1. Li2ThN2 (space group P-3m1): PET-OMat-S (machine-learned potential) formation energy per atom -1.12 eV atom⁻¹
2. Al7P2As3Sb2 (space group Cm): PET-OMat-S (machine-learned potential) minimum optical phonon frequency ω$_{min}$ at the Γ point (imaginary modes negative) 52.16 1/cm
3. Co$_2$FeSi (space group P4$_2$/mmc, tetragonal): DFT (r2SCAN) (remark: doubtful: it includes the strain energy of another functional's geometry) formation energy per atom -0.32 eV atom⁻¹; vs measured: Co2FeSi (Fm-3m): formation enthalpy = -154 kJ/mol (powder, 298 K, high-temperature direct synthesis calorimetry)
4. beta-MgMoO4 (space group C2/m), +4.5% uniaxial strain along [100]: HSE06+BSE binding energy E$_{bind}$ of the lowest momentum-direct exciton 2.326 eV, n$_{BSE}$(589 nm) 1.917; vs measured: unstrained MgMoO4 (C2/m): refractive index = 1.83 (powder, at 589 nm, middle principal value, grain immersion in white light)
5. Ag$_3$CuAl$_4$ (space group Pmmm, orthorhombic): DFT-PBEsol mean density of states in a window of roughly ±0.2 eV centred on E$_F$ 0.358 states/eV per atom
6. LaCuAuGe$_2$ (space group I$\bar{4}$m2, tetragonal): DFT-PBEsol C$_{33}$ 172.8 GPa, C$_{44}$ 35.64 GPa, Voigt-Reuss-Hill Poisson ratio ν$_{VRH}$ 0.325, polycrystalline longitudinal elastic wave velocity v$_l$ 4.130 km s⁻¹, polycrystalline shear wave velocity 2.102 km s⁻¹, Debye temperature (elastic) 262.8 K
7. Mg$_2$SnSi$_2$O$_8$ (space group C2/m, monoclinic), with the lattice vectors of Mg$_2$SnGe$_2$O$_8$: DFT-PBEsol conduction-band effective mass 0.35 m_e
8. Cu$_4$Ca$_2$SiGeS$_8$ (space group Amm2, orthorhombic): SevenNet-l3i5 (machine-learned potential) bulk modulus 59 GPa
9. VSnIrS$_6$ (space group Cm, monoclinic): HSE06+D3(BJ) calculated E$_{gap}$ 0.91 eV
10. PbSnZnSe$_3$ (space group I4mm, tetragonal), pressure: 3 GPa: DFT (r2SCAN) relative volume variation -6.231 %
11. CuSiP$_2$ (space group I$\bar{4}$2d, tetragonal): PET-MAD-S 1.6 (machine-learned potential) minimum optical phonon frequency ω$_{min}$ at the Γ point (imaginary modes negative) 114.7 1/cm
12. LiCd2InSe4 (space group I-42m), +3% biaxial strain in the (001) plane: DFT-PBEsol harmonic mean of the directional hole effective masses 0.315 m_e, E$_{strain}$ 5.158 meV per atom, avg. in-plane stress (+ = tension) 0.998 GPa